At the EAM (force field) level, tetragonal Ag4 Pd4 Pt1 (I4/mmm) (-2% uniaxial strain along [001]) (remark: without LO-TO splitting) shows a highest zone-center phonon of 177 cm-1. At the DFT (r2SCAN) level, tetragonal ordered K0.5Li0.5GaS2 (I-4) (remark: without LO-TO splitting) shows a highest zone-center phonon of 371 cm-1. At the DFT (r2SCAN) level, rhombohedral Ir1 K1 S2 (R3m) (+3% uniaxial strain along [0001], other dimensions held) (remark: without LO-TO splitting) shows a highest zone-center phonon of 340 cm-1. At the hybrid DFT (HSE06) level, monoclinic B1 Ga2 In1 N3 P1 (Cm) (remark: without LO-TO splitting) shows a highest zone-center phonon of 1013 cm-1. According to hybrid DFT (HSE06), RbLiZnF6 (P312) (on the lattice of RbLiHgF6) (remark: without LO-TO splitting) has a highest zone-center phonon of 447 cm-1. At the PET-OMat-S (machine-learned potential) level, NiAs-type aluminium arsenide (P63/mmc) (-1% uniaxial strain along [0001]) (remark: without LO-TO splitting) shows a highest zone-center phonon of 339 cm-1. In the lab, unstrained AlAs (zinc blende, F-43m) shows a highest zone-centre phonon of 363 cm⁻¹ (Raman). According to HISS, rhombohedral Mo1 N3 Ta2 (R32) (remark: without LO-TO splitting) has a highest zone-center phonon of 620 cm-1. At the PET-OMAD-S (machine-learned potential) level, A15 V3Ir (+2.4% biaxial strain in the (111) plane) (remark: without LO-TO splitting) shows a highest zone-center phonon of 302 cm-1.